Simulation summary

| Crystal | Space group | System | Theory | Remark | Result | observed |
|---|---|---|---|---|---|---|
| InAl$_2$P$_3$(010) slab | Imm2 | d$_{slab}$ = 17.8 Å | DFT (PBEsol) | - | ionization potential 5.51 eV | - |
| KCaCO$_3$F(11$\bar{2}$0) slab | P$\bar{6}$m2 | d$_{slab}$ = 10.3 Å | DFT-LDA | - | ionization potential 5.81 eV | - |
| In$_6$P$_3$SbAs$_2$ | P31m | - | GFN1-xTB (tight binding) | - | volume 28.1 Å³ per atom | - |
| GaAlPAs | R3m | - | r2SCAN meta-GGA | - | lattice constant a 3.936 Å; lattice constant c 19.29 Å | - |
| TaWSe4 | - | sheet | vdW-DF | - | density of states within about 0.4 eV of the Fermi level 0.478 states/eV per atom | - |
| WMoAl10 | P312 | neutral Al vacancy (site 3 of 5), 36-atom cell | DFT (PBEsol) | - | density of states within about 0.4 eV of the Fermi level 0.279 states/eV per atom | - |
| Ag | Fm-3m | Hg substituting for Ag, 1 in 27 | PET-OMat-S (machine-learned potential) | - | substitution energy 0.05 eV | - |
| ilmenite-type MnNiO$_3$ | - | neutral point defect $\mathrm{V_{Mn}}$, 40-site supercell | HSEsol | doubtful | calculated widest gap near the Fermi level 1.334 eV | MnNiO3 (rhombohedral, R-3): band gap 2.2 eV (nanostructure, UV-visible absorption) |
| SnSSe | P3m1 | isolated sheet, layer count 2 | DFT-LDA | - | electron affinity 5.67 eV | - |
| Ga$_2$Al$_2$N$_3$P | P3m1 | neutral point defect $\mathrm{P_{N}}$ (site 2 of 3), 32-atom simulation cell, with respect to the elemental phases | PBE+D4 | doubtful: it includes the strain energy of another functional's geometry | defect formation energy 2.59 eV | - |
| Li$_4$MgHg$_2$Ge | R3m | - | DFT (PBEsol) | - | volume 17.1 Å³ per atom | - |
| NbMoS$_4$ | P$\bar{6}$m2 | neutral point defect $\mathrm{V_{Mo}}$, 24-site supercell | PBE+D3(BJ) | - | mean outward shift of the defect site's first shell of neighbours 0.043 Å; largest shift of a host atom 0.059 Å | - |
| Ni$_2$MnGa(100) slab | I4/mmm | d$_{slab}$ = 5.6 Å | SevenNet-l3i5 (machine-learned potential) | - | surface energy 1.56 J/m² | - |
| SnSi$_7$ | Cm | neutral point defect $\mathrm{V_{Si}}$ (site 1 of 7), supercell size: 32 atoms, chemical potential limit: Si-rich | DFT (PBEsol) | doubtful | defect formation energy 2.71 eV | - |
| zinc-blende mercury selenide(110) slab | - | d$_{slab}$ = 6.6 Å | DFT (PBEsol) | - | surface energy 0.23 J/m² | - |
| Li2Sr2CTe | Pmn21 | (100) surface, 6.2 Å film | PBE+D3(BJ) | - | electron affinity 1.90 eV | - |
| SnSiO4 | Cmmm | (010) surface, 9.8 Å film | DFT (PBE) | - | ionization potential 6.98 eV | - |
| CrFeSeTe(11$\bar{2}$0) slab | P3m1 | d$_{slab}$ = 5.8 Å | DFT (PBEsol) | - | surface energy 0.16 J/m² | - |
| wurtzite gallium antimonide(10$\bar{1}$0) slab | - | d$_{slab}$ = 14.9 Å | PET-OMAD-S (machine-learned potential) | - | surface energy 0.45 J/m² | - |
| KHg$_2$(110) slab | Imma | d$_{slab}$ = 11.2 Å | revPBE | - | work function 1.16 eV | - |
| Ta$_2$NbC$_3$(010) slab | Immm | d$_{slab}$ = 6.7 Å | r2SCAN meta-GGA | - | work function 3.50 eV | - |
| potassium chloride (KCl) | - | (001) surface, d$_{slab}$ = 18.7 Å | r2SCAN+D3(BJ) | - | electron affinity 0.73 eV | KCl (Fm-3m): electron affinity 0.413 eV |
| Ga$_2$PSb | P3m1 | - | PET-OMAD-S (machine-learned potential) | - | volume 24.1 Å³ per atom | - |
| FeCoNi2B2 | Fmm2 | - | LAK | doubtful: it includes the strain energy of another functional's geometry | energy of mixing from FeNiB and CoNiB in the Fmmm structure -25.15 meV/atom | - |
| AgCuSn | I4/mmm | - | DFT (PBEsol) | without LO-TO splitting | top optical phonon 183 cm⁻¹ | - |
| SrPbNb2O6 | Fm-3m | - | MACE-MPA-0 (machine-learned potential) | - | bulk modulus 171 GPa | - |
| NbMoN$_2$ | Pmm2 | - | DFT (PBE) | - | energy of formation -0.73 eV per atom | - |
| Nb$_2$S$_3$Se | P$\bar{6}$m2 | neutral point defect $\mathrm{V_{S}}$ (site 1 of 3), 36-atom simulation cell, with respect to the elemental phases | PBE+D3(BJ) | - | defect formation energy 2.67 eV | - |
| Hf$_2$Sn$_2$Se$_3$S$_5$ | Cm | - | PBE+D3(BJ) | - | volume 23.4 Å³ per atom | - |
| γ-magnesium silver antimonide(110) slab | - | d$_{slab}$ = 9.2 Å | PBE+D3(BJ) | - | density of states within about 0.2 eV of the Fermi level 0.149 states/eV per atom | - |
| α-mercurous molybdate | - | isolated sheet, layer count 2 | r2SCAN+rVV10 | - | cleavage energy 0.69 J/m² | - |
| Y$_3$SiN$_4$Br | P$\bar{4}$3m | point defect $\mathrm{In_{Y}}$, 1 of 12 replaced | HSE06@PBE | - | calculated widest gap near the Fermi level 2.567 eV; calculated gap between filled and empty levels 2.567 eV | - |